Simulation summary

- Ge3Si2C (Imm2): revTPSS density of states N(E) averaged over approximately EF ± 0.2 eV 0.092 states/eV per atom
- PtPd3Ge4 (Pm), biaxial ε∥ = -1%, (001) plane: DFT (PBEsol) density of states N(E) averaged over approximately EF ± 0.2 eV 0.302 states/eV per atom, total energy per atom referenced to zero strain 1.916 meV atom⁻¹, ⟨σ∥⟩ (tension positive) -1.854 GPa
- MnCoGe (P63/mmc), biaxial ε∥ = +1%, (0001) plane: DFT (PBEsol) density of states N(E) averaged over approximately EF ± 0.2 eV 0.782 states/eV per atom, spin polarization P close to the Fermi level -9.57 %, maximum site-projected spin moment 2.545 μB, total energy per atom referenced to zero strain 3.180 meV atom⁻¹, ⟨σ∥⟩ (tension positive) 4.549 GPa [measured: MnCoGe (hexagonal Ni2In-type, P63/mmc): ordered moment 2.4 μB (for Mn, NMR)]
- NiCu3Al4 (P4/mmm), biaxial ε∥ = +1.5%, (110) plane: vdW-DF-C09 density of states N(E) averaged over approximately EF ± 0.2 eV 0.248 states/eV per atom
- Ge2InSbTe5 (P3m1), +1% uniaxial strain parallel to [11-20]: DFT (LDA) density of states N(E) averaged over approximately EF ± 0.2 eV 0.337 states/eV per atom
- hexagonal close-packed niobium: DFT (PBE) density of states N(E) averaged over approximately EF ± 0.2 eV 1.408 states/eV per atom, mean carrier speed at the Fermi energy 4.706 10⁵ m/s
- ScCrC2 (P63/mmc): BLYP density of states N(E) averaged over approximately EF ± 0.2 eV 0.500 states/eV per atom
- Li2MgMnPd4 (R-3m), -3.6% biaxial strain in the (0001) plane, other dimensions held: DFT (PBEsol) density of states N(E) averaged over approximately EF ± 0.2 eV 0.246 states/eV per atom, spin polarization P close to the Fermi level -2.25 %, maximum site-projected spin moment 3.715 μB, total energy per atom referenced to zero strain 33.80 meV atom⁻¹, ⟨σ∥⟩ (tension positive) -11.56 GPa